According to r2SCAN+U+rVV10, KMnO2 in C2/m, no. 12 has a crystallographic density D_x of 4.09 g/cc and a decomposition energy (negative if stable) of 10 meV atom⁻¹. According to DFT (r2SCAN), V3Pt in P4/mmm, no. 123 has a V/N of 13.8 A^3/atom. In the lab, V3Pt (Pm-3n) shows a volume of 13.89 Å³/atom (diffraction). According to DFT (r2SCAN), Re2Os5B4 in R-3m, no. 166 has a ΔH_f of -0.17 eV atom⁻¹. At the DFT (r2SCAN) level, Na2CuP in Cmcm, no. 63 shows a bulk modulus B_0 of 38 GPa. At the DFT (r2SCAN) level, LiNi2N in P4/mbm, no. 127 shows a V/N of 12.5 A^3/atom. At the r2SCAN+U level, Sr3Co2O4Cl2 in I4/mmm, no. 139 shows a site magnetic moment (max.) of 2.47 μ_B, a magnetisation μ_0M of 0.00 T and an energy gain of the FM state over the most stable alternative spin configuration of -103 meV per magnetic atom. At the DFT (r2SCAN) level, BaCdTl in P6_3/mmc, no. 194 shows a bulk modulus B_0 of 28 GPa. According to hybrid DFT (HSE06), K3As in R3m has a magnetic moment of 0.00 Bohr magnetons per atom. At the DFT (r2SCAN) level, LaMn2SiC in Cmcm, no. 63 shows a magnetic moment of 0.00 Bohr magnetons per atom. According to DFT (r2SCAN), Ca5Ag3 in I4/mcm, no. 140 has a magnetic moment of 0.00 Bohr magnetons per atom. At the DFT (r2SCAN) level, Gd2GaGe2 in P4/mbm, no. 127 shows a magnetic moment of 0.00 Bohr magnetons per atom. At the r2SCAN+rVV10 level, LiMnF5 in Pmmn, no. 59 shows a crystallographic density D_x of 3.14 g/cc, a decomposition energy (negative if stable) of 22 meV atom⁻¹ and a cohesive energy E_c of 4.17 eV atom⁻¹. According to hybrid DFT (HSE06), Al2VO4 in Imma, no. 74 has a theoretical minimum direct band gap of 2.80 eV and a crystallographic density D_x of 4.20 g/cc. According to DFT (r2SCAN), GdTaPt6 in Fm-3m, no. 225 (remark: the magnetic order is undecided) has a site magnetic moment (max.) of 6.99 μ_B, a magnetisation μ_0M of 0.62 T, an absolute spin polarisation at the Fermi level of 1 % and an energy gain of the FM state over the most stable alternative spin configuration of 3 meV per magnetic atom. According to r2SCAN+rVV10, Y2MgH8 in I4/mmm, no. 139 has a crystallographic density D_x of 3.68 g/cc, a decomposition energy (negative if stable) of 65 meV atom⁻¹ and a cohesive energy E_c of 3.20 eV atom⁻¹. At the hybrid DFT (HSE06) level, LiF in Fm-3m shows a theoretical minimum direct band gap of 11.67 eV. Experimentally, it has a band gap of 13.7 eV (single crystal, direct). According to DFT (r2SCAN), PbSn2O5 in C2/m has a theoretical energy band gap of 1.96 eV. According to HSE06 with spin-orbit coupling, Zr3Te2S2Cl4 in P2, no. 3 has a theoretical energy band gap of 0.64 eV. At the DFT (r2SCAN) level, Ca2MgSn in Fm-3m, no. 225 shows a ΔH_f of -0.47 eV atom⁻¹. According to DFT (r2SCAN), NaAg2F3 in R-3m, no. 166 has a crystallographic density D_x of 6.04 g/cc, a decomposition energy (negative if stable) of 1 meV atom⁻¹ and a cohesive energy E_c of 3.33 eV atom⁻¹. According to r2SCAN+U, NaNiRuO4 in Imma, no. 74 has a crystallographic density D_x of 4.97 g/cc, a decomposition energy (negative if stable) of 61 meV atom⁻¹ and a N(E_F) of 0.02 per eV per atom. According to DFT (PBE), NaSrAuGe in Ama2 has a V/N of 25.9 A^3/atom. At the r2SCAN+D4 level, LuIr3Te6 in R-3, no. 148 shows a magnetic moment of 0.00 Bohr magnetons per atom. At the r2SCAN+rVV10 level, Cs2BeSiO4 in F-43m, no. 216 shows a bulk modulus B_0 of 110 GPa. At the DFT (r2SCAN) level, U4SeS in P-6m2, no. 187 shows a ΔH_f of -1.04 eV atom⁻¹. According to r2SCAN+rVV10, TlAuTe in P2_13, no. 198 has a magnetic moment of 0.00 Bohr magnetons per atom. According to DFT (r2SCAN), Ti5ReSi4 in P4/m, no. 83 has a shear elastic modulus of 121 GPa and a modulus of elasticity of 296 GPa. According to DFT (PBE), Be4O(SO4)3 in P-43m has a theoretical minimum direct band gap of 6.17 eV. At the r2SCAN+U level, CoCrO(PO4) in Imma, no. 74 shows a magnetic moment of 0.00 Bohr magnetons per atom. According to DFT (r2SCAN), V6O13 (hexavanadium tridecaoxide) in Fmmm, no. 69 (remark: the magnetic order is undecided) has a site magnetic moment (max.) of 0.77 μ_B, a magnetisation μ_0M of 0.00 T, an absolute spin polarisation at the Fermi level of 0.0 % and an energy gain of the FM state over the most stable alternative spin configuration of -1 meV per magnetic atom. According to DFT (r2SCAN), WNiIr2 in Cmcm, no. 63 has a site magnetic moment (max.) of 0.44 μ_B, a magnetisation μ_0M of 0.16 T, an absolute spin polarisation at the Fermi level of 27 % and an energy gain of the FM state over the most stable alternative spin configuration of 10 meV per magnetic atom. At the DFT (PBE) level, PrTaO4 (praseodymium orthotantalate) in C2/c, no. 15 shows a crystallographic density D_x of 7.70 g/cc and a decomposition energy (negative if stable) of -57 meV atom⁻¹.